Simulation summary

Hg2Cd2SeSTe2 in Pmm2 was studied in RPBE, where its theoretical band gap equals 0.00 eV. Within r2SCAN, Mg2Cd2S3Te in Pmmm (pressure: 2 GPa) is found to have a theoretical band gap of 0.00 eV. BiOF in R-3m was studied in PBEsol, where its theoretical band gap equals 2.92 eV. Experimentally, BiOF (P4/nmm) has a band gap of 3.4 eV. Within rSCAN, AlGa3O6 in Cm (+4.5% shear deformation between [100] and [010]) is found to have a theoretical band gap of 3.01 eV. Experimentally, Al0.5Ga1.5O3 (alloy, monoclinic beta, C2/m) has a band gap of 5.15 eV (film, XPS energy loss onset).